We ran PET-OMat-S (machine-learned potential) on cubic nickel diphosphide and found that its V/N is 14 Å^3/atom. Measurements on NiP2 (C2/c) find a volume of 14.50 Å³/atom (diffraction).

We ran r2SCAN on Pb3Sc4O9 [R3] and found that its ΔHf is -2.8 eV per atom.

We ran WC on Sc2Pt6B [Fm-3m] and found that its density of states N(E) averaged over approximately EF ± 0.2 eV is 0.714 states/eV per atom.

When cubic Laves phase ScCo2 is calculated with HISS, the calculated electronic band gap is 0.0 eV. As measured, ScCo2 (Fd-3m) has a band gap of 0 eV (MgCu2 type, a metal, no gap).